Computed values

GeSb₂Se₄, two-dimensional (2D) nanosheet by r2SCAN+rVV10 -> calculated smallest direct gap 0.493 eV
MoNbO₄ [C2/m], -1.2% isotropic strain within the (010) plane by DFT (PBEsol) -> volume 10.9 Å³ per atom
Co₄MgO₅ [I4̄m2] by rigid-ion Morse (force field) -> shear modulus (Hill average) 32.29 GPa, Young's modulus (Hill average) 88.84 GPa, elastic constant C11 183.7 GPa, elastic constant C12 62.45 GPa, elastic constant C13 110.9 GPa, elastic constant C33 134.9 GPa
GeNbPd [P4/nmm] by DFT (PBEsol) -> density of states within about 0.2 eV of the Fermi level 0.668 states/eV per atom
Au [Fm-3m] by DFT-LDA -> density of states within about 0.2 eV of the Fermi level 0.280 states/eV per atom, mean Fermi velocity 13.46 10⁵ m/s, shear modulus (Hill average) 25.57 GPa, Young's modulus (Hill average) 73.53 GPa, elastic constant C11 215.4 GPa, elastic constant C12 187.4 GPa [experiment: shear modulus = 27.6 GPa, Young's modulus = 77 GPa (298 K, commercial purity), C11 = 191 GPa (cubic, single crystal, 298 K, adiabatic), C12 = 163 GPa (fcc, 298 K)]
Sr2Mn2ZnSn3 [I4mm] by DFT (PBEsol) -> density of states at the Fermi level 0.605 states/eV per atom, spin polarisation near the Fermi level -32.86 %, largest spin moment on one atom 3.049 μB
AgCuF₄ [P2₁/c] by PBE+D3(BJ) (remark: doubtful) -> longest distance from F to its first shell of neighbours 1.868 Å
K₂CuF₄ (potassium tetrafluorocuprate(II)) [I4/mmm] by DFT-LDA (remark: not the ground state; doubtful) -> density of states within about 0.4 eV of the Fermi level 0.360 states/eV per atom
Ti10Ge5Si [Amm2] by DFT (PBE) -> density of states within about 0.4 eV of the Fermi level 0.709 states/eV per atom
hcp Y [P63/mmc], -1.5% uniaxial strain along [11-20] by DFT (PBEsol) -> volume 31.0 Å³ per atom [experiment: unstrained Y (P63/mmc): volume = 33.18 Å³/atom (diffraction)]
Ga₂Ni₃Sn₂ [Cm] by DFT (PBE) -> calculated band gap 0.00 eV
rutile hafnium dioxide, +1% strain applied along the [110] axis by DFT (PBEsol) -> lattice constant a 4.836 Å, lattice constant c 3.188 Å, density 9.376 g/cm³, mean distance to the nearest neighbour 2.078 Å, shortest distance from Hf to its first shell of neighbours 2.074 Å, longest distance from Hf to its first shell of neighbours 2.094 Å [experiment: unstrained HfO2 (phase not stated): density = 10.2 g/cm³]
CoNbRu [Imma], -2% isotropic strain within the (100) plane by PET-OMat-S (machine-learned potential) -> energy relative to the unstrained cell 14.21 meV/atom, mean in-plane stress, positive in tension -8.264 GPa
ordered MgS₀.₂Se₀.₆Te₀.₂ [Imm2] by r2SCAN+rVV10 -> mean electron effective mass 0.25 electron masses
ordered ZnS₀.₅Se₀.₅ [P3m1] by HSE06 hybrid DFT -> calculated smallest direct gap 2.749 eV
AgCuHgI₄ [P222], +1.6% isotropic strain within the (100) plane by PBE0 -> calculated band gap 1.68 eV